DFT results

ThCr2Si2-type LuIr2Si2 by r2SCAN -> theoretical bandgap 0.00 eV
TiSnO3 (R-3) by HSE06 -> theoretical bandgap 2.51 eV [expt.: band gap 1.82 eV (powder, diffuse reflectance)]
AuSbSe (Pca2_1) by HSE06 -> theoretical bandgap 0.57 eV
PbS (Cmcm) by HSE06 -> theoretical bandgap 1.63 eV [expt.: PbS (Fm-3m): band gap 0.42 eV (300 K)]
SiP2 (P-42_1m) by HSE06 -> theoretical bandgap 1.95 eV [expt.: SiP2 (phase not stated): band gap 2.0 eV]
NaAlSi3O8 (C2) by r2SCAN -> theoretical bandgap 5.69 eV
CsAgTe (P6_3/mmc) by DD-RSH-CAM with spin-orbit coupling -> theoretical bandgap 1.71 eV
CaSiH (P-3m1) by r²SCAN+rVV10 -> theoretical bandgap 0.00 eV
SiI2 (P-3m1) by HSE06 -> theoretical bandgap 2.16 eV
CsNa2Au3Bi2 (P-3m1) by HSE06 -> theoretical bandgap 0.36 eV
Mg3PdZn3Al2 (P-62m) by r2SCAN -> theoretical bandgap 0.00 eV
Zn2Ge2AsP3 (Fmm2) by HSE06 -> theoretical bandgap 0.65 eV
Sr3Au2O6 (Pmmm) by HSE06 -> theoretical bandgap 3.44 eV
RuIrBeO (P3m1) by r2SCAN -> theoretical bandgap 0.00 eV
Rb3SnP3S8 (Cmcm) by HSE06 -> theoretical bandgap 2.12 eV
Pb3MgZnTe5 (R3m) by HSE06 -> theoretical bandgap 1.52 eV